When Fe<sub>6</sub>AlSi (space group #187) is calculated with GGA-PBEsol, the density of states within about 0.2 eV of the Fermi level is 0.940 states/eV per atom, the spin polarisation near the Fermi level is -5.86 %, the largest spin moment on one atom is 2.012 μB, the magnetocrystalline anisotropy (positive for an easy axis) is 0.011 meV/atom, the magnetocrystalline anisotropy per volume (positive for an easy axis) is 0.160 MJ/m³ and the orbital moment of the most magnetic element is 0.051 μB.
When Y4N3 (space group R-3m) (at 16 GPa) is calculated with GGA-PBEsol (remark: doubtful: the average over energy may be far from the value at the Fermi level itself, and can even change the other way), the density of states within about 0.2 eV of the Fermi level is 0.220 states/eV per atom.
When Ir5Au (space group Cmmm) (+2% biaxial strain in the (100) plane, other dimensions held) is calculated with GGA-PBEsol, the density of states within about 0.2 eV of the Fermi level is 1.353 states/eV per atom, the energy relative to the unstrained cell is 25.56 meV/atom and the mean in-plane stress, positive in tension is 13.36 GPa.
When FePt<sub>3</sub>Pd<sub>3</sub> (space group #8) (at the lattice parameters of FeCo<sub>3</sub>Pd<sub>3</sub>) is calculated with HSE, the density of states within about 0.2 eV of the Fermi level is 0.503 states/eV per atom, the spin polarisation near the Fermi level is -40.65 % and the largest spin moment on one atom is 3.557 μB.
We ran HSE on Yb2AgAuIn4 (space group Amm2) (+1.5% uniaxial strain along [010]) (remark: doubtful) and found that its density of states within about 0.2 eV of the Fermi level is 0.251 states/eV per atom.
When Sc<sub>2</sub>In<sub>2</sub>SbTe<sub>3</sub> (space group #44) is calculated with GGA-PBEsol, the density of states within about 0.2 eV of the Fermi level is 0.394 states/eV per atom.
We ran GGA-PBEsol on UCu<sub>2</sub>Si<sub>2</sub> (space group #129) and found that its density of states within about 0.2 eV of the Fermi level is 1.550 states/eV per atom, its spin polarisation near the Fermi level is 78.85 % and its largest spin moment on one atom is 1.885 μB. Experimentally, UCu2Si2 (I4/mmm) has an ordered moment of 2 μB (for U, neutron powder diffraction).
When Hf<sub>5</sub>Ga<sub>3</sub> (space group #123) is calculated with GGA-PBEsol, the density of states within about 0.2 eV of the Fermi level is 0.601 states/eV per atom.
When BaAgSi<sub>6</sub> (space group #123) (at the lattice parameters of BaAgGa<sub>6</sub>) is calculated with SOGGA11, the density of states within about 0.2 eV of the Fermi level is 0.472 states/eV per atom.
We ran OFR2 on Ti<sub>5</sub>MoCo<sub>4</sub> (space group #123) (ε<sub>biax</sub> = +2.25% in the (001) plane) and found that its density of states within about 0.2 eV of the Fermi level is 1.024 states/eV per atom.
When YSc<sub>2</sub>Si<sub>4</sub> (space group #71) is calculated with LDA, the density of states within about 0.2 eV of the Fermi level is 0.330 states/eV per atom.
When UBC (space group Cmcm) (+2.4% biaxial strain in the (001) plane) is calculated with GGA-PBEsol, the density of states within about 0.2 eV of the Fermi level is 1.217 states/eV per atom, the energy relative to the unstrained cell is 19.18 meV/atom and the mean in-plane stress, positive in tension is 10.65 GPa.
When PdPtGe (space group #186) (ε<sub>biax</sub> = +2.4% in the (0001) plane) is calculated with r²SCAN, the density of states within about 0.2 eV of the Fermi level is 0.355 states/eV per atom, the energy relative to the unstrained cell is 12.39 meV/atom and the mean in-plane stress, positive in tension is 4.987 GPa.
When Ti3MoAl2 (space group P4/mmm) is calculated with r2SCAN-L, the density of states within about 0.2 eV of the Fermi level is 0.663 states/eV per atom.
We ran HSE on Ta<sub>3</sub>Ru<sub>4</sub>Ti (space group #139) and found that its density of states within about 0.2 eV of the Fermi level is 0.723 states/eV per atom, its shear modulus (Hill average) is 96.16 GPa, its Young's modulus (Hill average) is 257.9 GPa, its elastic constant C11 is 404.2 GPa, its elastic constant C12 is 217.3 GPa and its elastic constant C13 is 206.2 GPa.
When Mn<sub>4</sub>Pt<sub>2</sub>CuAg (space group #21) (ε<sub>biax</sub> = +1% in the (001) plane) is calculated with HSE, the density of states within about 0.2 eV of the Fermi level is 0.291 states/eV per atom, the spin polarisation near the Fermi level is 0.44 % and the largest spin moment on one atom is 4.307 μB.
When Nb<sub>2</sub>AgTe<sub>4</sub> (space group #156) is calculated with r2SCAN+rVV10, the density of states within about 0.2 eV of the Fermi level is 0.603 states/eV per atom.
We ran WC on Zn<sub>2</sub>Fe<sub>3</sub>Ge (space group #166) (at the lattice parameters of Mg<sub>2</sub>Fe<sub>3</sub>Ge) and found that its density of states within about 0.2 eV of the Fermi level is 0.775 states/eV per atom, its spin polarisation near the Fermi level is -64.92 % and its largest spin moment on one atom is 2.118 μB.
When β-WB (space group Cmcm) (+0.8% uniaxial strain along [010]) is calculated with HISS+SOC, the density of states within about 0.2 eV of the Fermi level is 0.322 states/eV per atom, the mean Fermi velocity is 7.673 10⁵ m/s, the energy relative to the unstrained cell is 0.761 meV/atom and the uniaxial stress, positive in tension is 3.169 GPa.
We ran PBEsol+SOC on Mn<sub>2</sub>Fe<sub>5</sub>Pt<sub>3</sub> (space group #10) (at the lattice parameters of Mn<sub>2</sub>Fe<sub>5</sub>Ni<sub>3</sub>) (remark: doubtful) and found that its density of states within about 0.2 eV of the Fermi level is 1.263 states/eV per atom, its largest spin moment on one atom is 1.678 μB and its largest orbital moment on one atom, in size is 0.076 μB.
We ran rVV10 on Mn<sub>2</sub>CoS<sub>2</sub>O<sub>4</sub> (space group #8) (+1.6% uniaxial strain parallel to [010]) and found that its density of states within about 0.2 eV of the Fermi level is 0.408 states/eV per atom, its spin polarisation near the Fermi level is 90.39 %, its largest spin moment on one atom is 2.626 μB, its energy relative to the unstrained cell is 1.116 meV/atom and its uniaxial stress, positive in tension is 1.916 GPa.
When Hf<sub>5</sub>AlC<sub>2</sub> (space group #187) is calculated with WC, the density of states within about 0.2 eV of the Fermi level is 0.385 states/eV per atom.
We ran MS2 on ZrNbGe (space group #129) and found that its density of states within about 0.2 eV of the Fermi level is 0.403 states/eV per atom.
When PtAgSn6 (space group R-3) is calculated with HSE, the density of states within about 0.2 eV of the Fermi level is 0.333 states/eV per atom.